| Compound | Space group | System | Theory | Remark | Computed band gap [eV] | measured |
|---|---|---|---|---|---|---|
| GaIr2W | #123 | (1 1 0)-oriented surface, 8.0 Å thin film | HSEsol+SOC | - | 0.00 | - |
| ordered Cd0.2Hg0.2Mg0.6Se | #8 | - | r2SCAN50 | - | 3.78 | - |
| ordered Hf0.8Zr0.2S0.2Te1.8 | #8 | - | vdW-DF3-opt2 | - | 0.00 | - |
| Au2GeBi2 | #2 | (0 1 0)-oriented surface, 18.0 Å thin film | vdW-DF3-opt1 | - | 0.00 | - |
| Al2CaPo4 | #97 | - | RS-DDH | - | 1.26 | - |
| ThCr2Si2-type Ir2GdSi2 | - | - | HSE06 | not the ground state | 0.00 | - |
| WTaSi4 | #123 | - | HSE06 | - | 0.00 | - |
| ordered MoS1.5Te0.5 | #12 | nanosheet, 3-layer slab | HSE06+D3 | - | 1.25 | - |
| La2Ni3Si2 | C2/m | (001) surface, 11.9 Å film | r2SCAN | - | 0.00 | - |
| GaAuBrI3 | #1 | nanosheet, 1 monolayer | HSEsol | - | 3.31 | - |
| Rh4Pt | #87 | - | HSE12s | - | 0.00 | - |
| PdHfSi | #189 | - | HSE06 | - | 0.00 | - |
| InSbSe3 | #62 | - | HISS | - | 1.73 | band gap = 0.92 eV (optical measurement) |
| Mg2CdZnTe4 | Cm | - | HSEsol | - | 2.23 | - |
| TiNi6Ge6 | P6/mmm | (10-11) surface, 11.3 Å film | r2SCAN | - | 0.00 | - |
| Pt5Fe | #12 | - | r2SCAN | - | 0.00 | - |
| ZnO2 | #205 | (0 0 1)-oriented surface, 7.3 Å thin film | HSE12 | - | 4.37 | ZnO2 (Pa-3): band gap = 4.5 eV (nanostructure, optical measurement) |
| SnCl2 | #12 | nanosheet, 2-layer slab | HSE06 | - | 3.36 | bulk SnCl2 (Pnma): band gap = 3.9 eV |
| SnCo2U2 | #127 | (1 0 0)-oriented surface, 3.6 Å thin film | LDA | - | 0.00 | - |
| Sn2ZnNi4Y | #166 | (11-20)-oriented surface, 10.5 Å thin film | HISS | - | 0.00 | - |
| RhTeCl | #12 | nanosheet, 3-layer slab | r2SCAN+D3(BJ) | - | 1.06 | bulk RhTeCl (C2/m): band gap = 0.7 eV (295 K, transmission EELS excitation onset) |
| Ti2SnO6 | P-31m | (11-20) surface, 10.0 Å film | LDA | - | 2.13 | - |
| MgTeMoO6 | #18 | nanosheet, 1 monolayer | HSE06 | - | 4.32 | - |
| ordered Ta0.5Nb0.5C | #129 | (1 0 0)-oriented surface, 7.9 Å thin film | HSE06 | - | 0.00 | - |
| GaCuNiLa | #160 | (11-20)-oriented surface, 10.5 Å thin film | LDA | - | 0.00 | - |
| K2IrO4 | C2/m | (001) surface, 17.4 Å film | HSE06 | doubtful | 1.20 | - |
| AuMn4C2As | #187 | (11-20)-oriented surface, 7.4 Å thin film | HSE06 | - | 0.00 | - |
| Al4Mo | #87 | (1 0 0)-oriented surface, 6.5 Å thin film | PBEsol | - | 0.00 | - |
| AuFrSe | #63 | (1 0 0)-oriented surface, 14.6 Å thin film | sX-LDA | - | 1.92 | - |
| MnGe | P6/mmm | (10-10) surface, 15.9 Å film | HSE06 | - | 0.00 | bulk MnGe (P213): band gap = 0 eV (a metal, no gap) |
| ordered AuAsSe0.25S0.75 | #1 | - | HSE06+D3 | - | 0.93 | - |
| In2La6N | #225 | (1 1 1)-oriented surface, 17.5 Å thin film | HISS | - | 0.00 | - |